[DFT-r2SCAN] monoclinic Ag3Ga2 (C2/m, no. 12): volume = 18.1 Å³ per atom
[DFT-PBEsol] orthorhombic In2Al3PAs4 (Imm2, no. 44), +3% equibiaxial strain in (001): volume = 24.9 Å³ per atom
[mBEEF] chalcopyrite CdSnAs2, +3% equibiaxial strain in (001): volume = 29.3 Å³ per atom
[PET-OMat-S (machine-learned potential)] monoclinic Ag2ZnSnS3Te (Cm, no. 8), Cm-ordered, unlike-pair fraction 67%: volume = 25.6 Å³ per atom
[DFT-HSE06] tetragonal Tl2CdGeO4 (I-4, no. 82) (remark: doubtful: it relaxed to a cell whose proportions differ from the given one's by over 8%): volume = 18.0 Å³ per atom
[DFT-r2SCAN] Sr2FeMoO6 (P4/mmm), P4/mmm order with 33% unlike pairs: volume = 12.3 Å³ per atom [lab value: Sr2FeMoO6 (I4/mmm): volume 12.28 Å³/atom (diffraction)]
[DFT-PBEsol] Ba2CoPO6 (Fm-3m), spins alternating (111) planes: volume = 11.5 Å³ per atom
[DFT-HSE06] orthorhombic Hf2ZrNi4Ge2Si2 (Immm, no. 71): volume = 14.3 Å³ per atom
[rev-vdW-DF2] trigonal Sb4S3Se2Te (P3m1, no. 156), ε_[1-100] = -0.75%, uniaxial: volume = 27.2 Å³ per atom
[PET-OMat-S (machine-learned potential)] trigonal Co2AsO6 (P-31m, no. 162): volume = 8.9 Å³ per atom
[DFT-HSE06] trigonal Cd4Zn2S3Te3 (P3m1, no. 156): volume = 28.1 Å³ per atom
[PET-MAD-S 1.6 (machine-learned potential)] Sc3GaAl3N7 (R3m), -1% uniaxial strain along [1-100]: volume = 9.7 Å³ per atom